{"formula": "rhombohedral In", "sg": "R-3m, no. 166", "lab value": "In (phase not stated): density = 7.28 g/cm³ (4.2 K)", "xc": "PBEsol", "lattice constant a [Å]": 3.311, "lattice constant c [Å]": 24.27, "density [g/cm³]": 7.448, "mean distance to the nearest neighbour [Å]": 3.301}
{"formula": "Sc3Sb2Se", "sg": "Immm", "case": "-1.2% uniaxial strain along [100]", "xc": "r2SCAN", "lattice constant a [Å]": 4.000, "lattice constant b [Å]": 5.776, "lattice constant c [Å]": 12.28, "density [g/cm³]": 5.354, "mean distance to the nearest neighbour [Å]": 2.840, "shortest distance from Se to its first shell of neighbours [Å]": 2.796}
{"formula": "tetragonal EuAg2Si2", "sg": "I4/mmm, no. 139", "lab value": "a = 4.309, c = 10.49 Å (diffraction)", "xc": "PBEsol", "lattice constant a [Å]": 4.218, "lattice constant c [Å]": 10.48, "density [g/cm³]": 7.550, "mean distance to the nearest neighbour [Å]": 2.590}
{"formula": "tetragonal ZnGeP2", "sg": "P-4m2, no. 115", "case": "ε_biax = +1% in the (001) plane", "lab value": "unstrained ZnGeP2 (I-42d): density = 4.146 g/cm³ (single crystal)", "xc": "r2SCAN", "lattice constant a [Å]": 3.844, "lattice constant c [Å]": 5.428, "density [g/cm³]": 4.140, "mean distance to the nearest neighbour [Å]": 2.347, "shortest distance from P to its first shell of neighbours [Å]": 2.341, "longest distance from P to its first shell of neighbours [Å]": 2.364}
{"formula": "trigonal Na2LiRhH6", "sg": "P-3m1, no. 164", "case": "ε_biax = -1.6% in the (0001) plane", "xc": "HSE06", "lattice constant a [Å]": 5.122, "lattice constant c [Å]": 4.961, "density [g/cm³]": 2.385, "mean distance to the nearest neighbour [Å]": 1.834, "shortest distance from Na to its first shell of neighbours [Å]": 2.376, "longest distance from Na to its first shell of neighbours [Å]": 2.578}
{"formula": "orthorhombic YNi2SiP", "sg": "Fmm2, no. 42", "xc": "r2SCAN", "lattice constant a [Å]": 5.493, "lattice constant b [Å]": 5.506, "lattice constant c [Å]": 9.453, "density [g/cm³]": 6.165, "mean distance to the nearest neighbour [Å]": 2.417, "mean distance from P to its 5 nearest neighbours [Å]": 2.291}
{"formula": "monoclinic SrCaYAgSe4", "sg": "P2/m, no. 10", "case": "ε_biax = +1.6% in the (001) plane", "xc": "r2SCAN", "lattice constant a [Å]": 7.323, "lattice constant b [Å]": 4.277, "lattice constant c [Å]": 7.271, "density [g/cm³]": 4.963, "mean distance to the nearest neighbour [Å]": 2.932, "shortest distance from Se to its first shell of neighbours [Å]": 2.868}
{"formula": "tetragonal ordered Ba0.25Ca0.75Se", "sg": "P4/mmm, no. 123", "case": "6 GPa", "xc": "r2SCAN", "lattice constant a [Å]": 4.222, "lattice constant c [Å]": 11.82, "density [g/cm³]": 4.519, "mean distance to the nearest neighbour [Å]": 2.879, "shortest distance from Ba to its first shell of neighbours [Å]": 2.986, "longest distance from Ba to its first shell of neighbours [Å]": 3.095}
{"formula": "orthorhombic MoPt2", "sg": "Immm, no. 71", "case": "-1% [100] uniaxial strain", "lab value": "MoPt2 (Immm): a = 2.765, b = 3.938, c = 8.296 Å (diffraction, on the paper's own axes)", "xc": "r2SCAN", "lattice constant a [Å]": 2.732, "lattice constant b [Å]": 3.975, "lattice constant c [Å]": 8.308, "density [g/cm³]": 17.89, "mean distance to the nearest neighbour [Å]": 2.721, "shortest distance from Mo to its first shell of neighbours [Å]": 2.732}
{"formula": "ZrNbAs", "sg": "I4/mmm", "case": "-0.8% biaxial strain in the (001) plane", "xc": "r2SCAN", "lattice constant a [Å]": 3.875, "lattice constant c [Å]": 14.59, "density [g/cm³]": 7.856, "mean distance to the nearest neighbour [Å]": 2.757, "shortest distance from Nb to its first shell of neighbours [Å]": 2.740, "longest distance from Nb to its first shell of neighbours [Å]": 2.779}
{"formula": "monoclinic ordered In0.5Ga0.5S", "sg": "P2_1/m, no. 11", "xc": "HSE06", "lattice constant a [Å]": 6.930, "lattice constant b [Å]": 3.720, "lattice constant c [Å]": 9.586, "density [g/cm³]": 3.544, "mean distance to the nearest neighbour [Å]": 2.374, "β of the conventional cell [°]": 109.5}
{"formula": "L12 TiPt3", "lab value": "a = 3.898 Å (L1_2, 298 K)", "xc": "r2SCAN", "lattice constant a [Å]": 3.921, "density [g/cm³]": 17.44, "mean distance to the nearest neighbour [Å]": 2.772}
{"formula": "Mo4S3SeTe4", "sg": "P3m1", "case": "-0.8% biaxial strain in the (0001) plane", "xc": "r2SCAN+rVV10", "lattice constant a [Å]": 3.335, "lattice constant c [Å]": 26.92, "density [g/cm³]": 6.850, "mean distance to the nearest neighbour [Å]": 2.574, "shortest distance from S to its first shell of neighbours [Å]": 2.437, "longest distance from S to its first shell of neighbours [Å]": 2.444}
{"formula": "YZr3", "sg": "P-6m2", "xc": "r2SCAN", "lattice constant a [Å]": 3.332, "lattice constant c [Å]": 10.56, "density [g/cm³]": 5.930, "mean distance to the nearest neighbour [Å]": 3.199}
{"formula": "CsAlSe3", "sg": "Cc", "case": "+1.6% biaxial strain in the (001) plane", "xc": "HSE06", "remark": "doubtful: two programs disagree under PBEsol", "lattice constant a [Å]": 8.497, "lattice constant c [Å]": 6.806, "shortest distance from Cs to its first shell of neighbours [Å]": 3.739, "longest distance from Cs to its first shell of neighbours [Å]": 4.160}
{"formula": "rhombohedral Li2OsCl6", "sg": "R-3, no. 148", "xc": "r2SCAN+D3(BJ)", "lattice constant a [Å]": 6.162, "lattice constant c [Å]": 17.10, "density [g/cm³]": 3.692, "mean distance to the nearest neighbour [Å]": 2.380}